crystal	space group	experimental value	functional	remark	result
C<sub>16</sub>H<sub>11</sub>BrO	Pc, #7	-	HSE06	-	calculated smallest valence-to-conduction band separation at the same k-point 3.04 eV; calculated SOC-corrected band gap 2.79 eV
Ag2ZnGeTe4	I-42m	-	HSE06	-	calculated smallest valence-to-conduction band separation at the same k-point 0.34 eV; calculated SOC-corrected band gap 0.09 eV; calculated SOC-corrected minimum direct gap 0.09 eV
BaBr<sub>2</sub>·H<sub>2</sub>O	Pnma, #62	-	HSE06	-	calculated smallest valence-to-conduction band separation at the same k-point 5.66 eV; calculated SOC-corrected band gap 5.52 eV; calculated SOC-corrected minimum direct gap 5.52 eV
C<sub>12</sub>H<sub>12</sub>N<sub>2</sub>OS	P2<sub>1</sub>, #4	-	r2SCAN+rVV10	-	calculated smallest valence-to-conduction band separation at the same k-point 3.30 eV
LiCuGa2Se4	I-42m	-	r2SCAN	-	calculated smallest valence-to-conduction band separation at the same k-point 0.89 eV
Li<sub>2</sub>Na<sub>3</sub>O<sub>6</sub>Tc	C2/m, #12	-	HSE06	-	calculated smallest valence-to-conduction band separation at the same k-point 2.75 eV; calculated SOC-corrected band gap 2.65 eV
Cl<sub>6</sub>HgIrRb	P312, #149	-	HSE06	-	calculated smallest valence-to-conduction band separation at the same k-point 3.57 eV; calculated SOC-corrected band gap 3.13 eV; calculated SOC-corrected minimum direct gap 3.32 eV
CuNaS<sub>3</sub>Zr	Cmcm, #63	band gap = 1.4 eV (powder, diffuse reflectance)	HSE06	-	calculated smallest valence-to-conduction band separation at the same k-point 1.43 eV; calculated SOC-corrected band gap 1.40 eV
AlGa<sub>2</sub>InO<sub>6</sub>	C2/c, #15	-	HSE06	-	calculated smallest valence-to-conduction band separation at the same k-point 3.89 eV; calculated SOC-corrected band gap 3.84 eV
lead aluminate	Ama2, #40	-	HSE06	-	calculated smallest valence-to-conduction band separation at the same k-point 5.27 eV; calculated SOC-corrected band gap 5.02 eV; calculated SOC-corrected minimum direct gap 5.02 eV
Br<sub>4</sub>CoRb<sub>2</sub>	Pnma, #62	-	HSE06	-	calculated smallest valence-to-conduction band separation at the same k-point 4.19 eV
Dy2SnS5	Pbam	-	GW (G0W0 from r2SCAN)	4f levels left out	calculated smallest valence-to-conduction band separation at the same k-point 1.19 eV; quasiparticle renormalization factor Z at the VBM 0.75; quasiparticle weight at the conduction band minimum 0.78; calculated SOC-corrected band gap 1.15 eV; calculated SOC-corrected minimum direct gap 1.19 eV
Ba<sub>3</sub>Bi<sub>2</sub>O<sub>9</sub>Pu	P-3m1, #164	-	HSE06	-	calculated smallest valence-to-conduction band separation at the same k-point 0.99 eV
I<sub>6</sub>K<sub>2</sub>O<sub>18</sub>Zr	R-3, #148	-	HSE06	-	calculated smallest valence-to-conduction band separation at the same k-point 4.97 eV; calculated SOC-corrected band gap 4.69 eV; calculated SOC-corrected minimum direct gap 4.89 eV
Cl<sub>9</sub>Cs<sub>3</sub>Mg<sub>2</sub>Sn	P-3m1, #164	-	HSE06	-	calculated smallest valence-to-conduction band separation at the same k-point 4.45 eV; calculated SOC-corrected band gap 3.93 eV; calculated SOC-corrected minimum direct gap 4.39 eV
yttrium phosphate	Cmcm, #63	YPO4 (I41/amd): optical gap = 8.55 eV (powder, 7 K, exciton peak in VUV luminescence excitation spectrum)	HSE06	-	calculated smallest valence-to-conduction band separation at the same k-point 7.83 eV; calculated SOC-corrected band gap 7.70 eV
MgO<sub>6</sub>TeZn<sub>2</sub>	C2/c, #15	-	HSE06	-	calculated smallest valence-to-conduction band separation at the same k-point 3.83 eV; calculated SOC-corrected band gap 3.64 eV; calculated SOC-corrected minimum direct gap 3.84 eV
KCuMnS2	Cmme	-	HSE06	-	calculated smallest valence-to-conduction band separation at the same k-point 3.03 eV
C10H14CdN4O4	P-1	-	HSE06	-	calculated smallest valence-to-conduction band separation at the same k-point 6.02 eV; calculated SOC-corrected band gap 5.99 eV
MgF<sub>2</sub>·2H<sub>2</sub>O	C2/m, #12	-	r2SCAN+rVV10	-	calculated smallest valence-to-conduction band separation at the same k-point 6.29 eV
Br<sub>2</sub>Cl<sub>12</sub>Sr<sub>7</sub>	P-6, #174	-	r2SCAN+rVV10	-	calculated smallest valence-to-conduction band separation at the same k-point 5.43 eV
calcium fluoride	P4<sub>2</sub>/mnm, #136	CaF2 (fluorite, Fm-3m): smallest direct gap = 11.7 eV (single crystal, Γ15-Γ1 interband transition, above exciton peak, reflection spectra)	r2SCAN	-	calculated smallest valence-to-conduction band separation at the same k-point 7.60 eV
KCo2Cr3S8	C2/m	-	HSE06	-	calculated smallest valence-to-conduction band separation at the same k-point 1.99 eV
LaO<sub>6</sub>SrTi<sub>2</sub>	Pc, #7	-	HSE06	-	calculated smallest valence-to-conduction band separation at the same k-point 1.25 eV